Calculated properties

| Compound | Space group | Case | experiment | Functional | Result |
|---|---|---|---|---|---|
| cubic lanthanum aluminium oxide | Pm3̄m | -3% uniaxial deformation along [111] | unstrained LaAlO3 (Pm-3m): volume = 11.08 Å³/atom (diffraction) | DFT (PBEsol) | V/N 10.5 Å^3/atom |
| Al₄AsPSb₂ | Pm | at 1.5 gigapascals | - | RPBE+D3(BJ) | theoretical band-gap energy 0.75 eV |
| NiRh₅ | P6̄m2 | - | - | TPSS | V/N 13.3 Å^3/atom |
| ordered ZnSe₀.₅Te₀.₅ | R3m | +2% uniaxial deformation along [0001] | - | RPBE | lowest optical phonon frequency at Γ (imaginary shown as negative) 44.42 cm-1 |